DFT results

LuOCl (P4/nmm, no. 129)
functional: r²SCAN, of the electrons alone, at long wavelengths
refractive index: 1.945
birefringence δ: 0.133

MoZr₆Sb₂ (P-62m, no. 189)
functional: r²SCAN
bulk resistivity at room temperature: 138 μΩ cm

ZnF₂ (I4₁/amd, no. 141)
functional: r²SCAN
formation energy: -2.5 eV per atom
experimental value: ZnF2 (P42/mnm): formation enthalpy -2.641 eV/atom (298 K, fluorine bomb calorimetry)

AlSbO4 (I41md), start: r²SCAN
functional: GW (G₀W₀@r²SCAN)
calculated energy band gap: 4.3 eV

Hf2Zr3Sb3Se (P63/mcm)
functional: r²SCAN
formation energy: -0.9 eV per atom

Bi₄CuPt₄ (P-6m2, no. 187)
functional: r²SCAN+rVV10
net magnetic moment μ: 0.0 Bohr magnetons per atom

CdCsSb (P2₁3, no. 198)
functional: HSE06
calculated energy band gap: 1.1 eV

RbTaO3 (Amm2)
functional: r²SCAN
volume: 13 Å³ per atom
experimental value: RbTaO3 (C2/m): volume 16.53 Å³/atom (diffraction)